DFT results

- B2 OsZr, neutral missing zirconium atom, Zr-rich limit, 32-atom supercell: rev-vdW-DF2 (remark: doubtful: it includes the strain energy of another functional's geometry) defect formation energy 4.70 eV
- B1 yttrium nitride, (110) surface plane, film thickness 3.5 Å: PBE calculated min. direct gap 0.812 eV [expt.: bulk YN (Fm-3m): smallest direct gap 1.45 eV (powder, optical absorption edge)]
- ordered In$_{0.75}$Ga$_{0.25}$N (space group No. 160), (11$\bar{2}$0) surface plane, film thickness 8.6 Å: r²SCAN+D4 calculated band gap 0.69 eV
- Sr2CaO3 (space group P-3m1), neutral Ca-on-Sr antisite, under -2.4% of biaxial strain in the (0001) plane ({111} on the underlying cubic axes), 24-atom cell, from the pure elements: PBE defect formation energy -0.46 eV
- HfZrTiN$_3$ (space group No. 44), (010) surface plane, film thickness 8.9 Å: r2SCAN density of states N(E) averaged over approximately E$_F$ ± 0.2 eV 0.437 states/eV per atom
- LaBiAl$_2$O$_6$ (space group No. 132): SevenNet-0+D3(BJ) (machine-learned potential) E$_f$ -2.83 eV atom⁻¹
- Al2AsP (space group P-4m2): PBEsol Debye temperature from elastic constants 441.9 K
- L12 AgAu$_3$ (space group No. 221), copper dopant on a silver site, 1/8 substitution: r2SCAN density of states N(E) averaged over approximately E$_F$ ± 0.4 eV 0.270 states/eV per atom
- 1T-chromium ditelluride, sheet, 4-layer stack: RPBE density of states N(E) averaged over approximately E$_F$ ± 0.2 eV 0.523 states/eV per atom, electron spin polarization in an energy window around E$_F$ 48.51 %, largest atomic spin magnetic moment 2.604 Bohr magnetons
- AuCuSb (space group Pmm2), (010) surface, 14.7 Å film: LDA density of states N(E) averaged over approximately E$_F$ ± 0.2 eV 0.355 states/eV per atom
- NbMoN2 (space group P-6m2): LDA density of states N(E) averaged over approximately E$_F$ ± 0.4 eV 0.564 states/eV per atom
- Sn$_3$CSi$_8$ (space group No. 8): PBEsol average bond length from Sn to its 4 closest atoms 2.576 Å, average bond length from C to its 4 closest atoms 2.019 Å